DFT results

[hybrid DFT (HSE06)] SiS2 in Ibam: volume per atom = 31.8 Å3/atom [experiment: SiS2 (I-42d): volume = 21.34 Å³/atom (diffraction)]
[the Boltzmann equation for a metal (r²SCAN, scaled by Ziman's formula, with PBEsol's spin-orbit correction)] TaMo3 in P4/mmm, spin-orbit: if heavy: phonon contribution to the electrical resistivity at 77 K (Ziman formula) = 0.55 micro-ohm cm
[DFT (r2SCAN)] CaAl2Si2 in No. 164: volume per atom = 21.1 Å3/atom [experiment: volume = 21.11 Å³/atom (diffraction)]
[DFT (r2SCAN)] Tl2CdGeTe4 in No. 121: formation enthalpy = -0.34 eV atom⁻¹
[r²SCAN+U] Pb2TiVO6 in No. 46: formation enthalpy = -2.23 eV atom⁻¹
[an independent-particle absorption spectrum (r²SCAN, shifted to HSE06's gap)] Ga8Ge2As8H9Cl8F in P3m1: computed energy of the absorption threshold above the fundamental gap = 0.44 eV, Δn(589 nm) = 0.740, refractive index at 589 nm = 2.60
[r²SCAN+rVV10] TlTaS3 in Pnma, temperature: 300: largest eigenvalue of κ_lat (r2SCAN, phonon BTE, T = 300 K) = 3.21 W m-1 K-1, average LTC at 300 K excluding isotope scattering, from r2SCAN Boltzmann transport calculations = 1.48 W m-1 K-1, four-phonon contribution to the total scattering rate of heat-carrying phonons at 300 K (BTE, r2SCAN) = 17.0 %, Λ at κ_cum/κL = 0.5 (r2SCAN phonon BTE, 300 K) = 5.3 nm, lattice thermal conductivity along the a axis at 300 K from the Boltzmann transport equation with r2SCAN = 0.65 W m-1 K-1, b-axis κl at T = 300 K obtained by solving the BTE with the r²SCAN functional = 3.21 W m-1 K-1
[strained cells' levels (r²SCAN, without spin-orbit coupling)] CuBeAuSiTe4 in I-4, temperature: 600, bands: hse06, carriers: electrons, doping: 19: CBM deformation potential E_def = 3.9 eV
[DFT (r2SCAN)] GaSiCN in No. 156: incompressibility = 213 GPa
[r²SCAN+rVV10] CsBiO2 in No. 15: incompressibility = 27 GPa
[Eliashberg theory (on r²SCAN's linear response, with PBEsol's spin-orbit correction)] ScWC2 in R-3m, spin-orbit: if heavy: superconducting Tc within the isotropic approximation to Eliashberg theory = 17.2 K, Tc (anisotropic Eliashberg, r2SCAN, any SOC correction included) = 18.3 K, λ = 1.60, r2SCAN logarithmically averaged phonon energy ħω_log, with the spin-orbit coupling correction if any = 12.8 meV, electronic heat capacity coefficient calculated with r2SCAN, after any correction for spin-orbit interaction = 10.22 mJ/(mol K²), intrinsic London penetration depth from r²SCAN, with any correction for spin-orbit coupling = 61 nm
[r²SCAN+U] BeCrO4 in No. 82: highest piezoelectric coupling k² for thickness-longitudinal vibration = 2.8 %, piezoelectric coefficient e33 along the direction of its maximum = 0.23 C/m², maximum e31,f = 0.28 C/m², highest thin-film figure of merit for energy harvesting (e31,f²/ε) = 1.5 GPa, dh = 0.0 pC/N, sensor FOM (clamped thin film) = 5.5 GV/m
[hybrid DFT (HSE06)] Li6Cd5SnSb4 in No. 82: computed energy band gap = 0.93 eV
[DFT (r2SCAN)] Ga26O3N21 in Pm: net magnetic moment μ = 0.00 μ_B/atom
[r²SCANh] 2H-SiC in No. 186: volume per atom = 10.3 Å3/atom [experiment: volume = 10.34 Å³/atom (diffraction)]
[DFT (r2SCAN)] Tl2Ca2O5 in No. 12: net magnetic moment μ = 0.00 μ_B/atom
[at 0 K, r²SCAN] LaScGaN3 in Cc: largest clamped electro-optic coefficient = 5.50 pm/V, maximum clamped EO figure of merit n³r/εr (εr in the field direction) = 4.10 pm/V, clamped (n³r)_max = 85.9 pm/V
[Boltzmann equation in PET-MAD, on a structure that the potential relaxed and DFT didn't] ZrGeO4 in I41/amd, temperature: 300: mean lattice thermal conductivity κL at 300 K (BTE, machine learning potential) = 16.08 W m-1 K-1, largest eigenvalue of the κl tensor at 300 K (MLIP + BTE) = 19.64 W m-1 K-1, min. principal κL (300 K, BTE, MLIP) = 14.30 W m-1 K-1, κL,max/κL,min at 300 K (MLIP, BTE) = 1.37, average isotopically pure lattice thermal conductivity at 300 K (BTE, machine-learning potential) = 16.40 W m-1 K-1, MLIP-BTE average phonon linewidth normalized by frequency at 300 K = 1.18 %
[r²SCAN+rVV10] LiAlGe2As4 in I-4: net magnetic moment μ = 0.00 μ_B/atom
[HSE06, on the structure from r²SCAN+U, of the electrons alone, at long wavelengths] NiTa2O6 in No. 60: n = 2.200, birefringence = 0.039
[r²SCAN+rVV10] ordered SnSb0.5As1.5(001) in No. 139: surface energy γ = 0.54 J m⁻²
[hybrid DFT (HSE06)] TlPuO4 in No. 14: computed energy band gap = 2.71 eV
[hybrid DFT (HSE06)] BeW6O12 in No. 146: computed minimum direct band gap = 2.92 eV
[Boltzmann equation in r²SCAN] LuAlO3 in Pnma: coherence fraction κC/(κP + κC) at 300 K from r2SCAN BTE calculations = 4.63 %, κph anisotropy ratio (max/min, 300 K, r2SCAN-BTE) = 1.11, lowest directional κL at 300 K (r2SCAN, phonon BTE) = 10.37 W m-1 K-1, mean relative phonon linewidth at 300 K (BTE, r2SCAN) = 1.39 %, orientation-averaged phonon thermal conductivity at 300 K from r²SCAN Boltzmann transport calculations = 11.11 W m-1 K-1 [experiment: thermal conductivity = 11 W/(m K) (perovskite, single crystal, 298 K, undoped, approximate average of literature data)]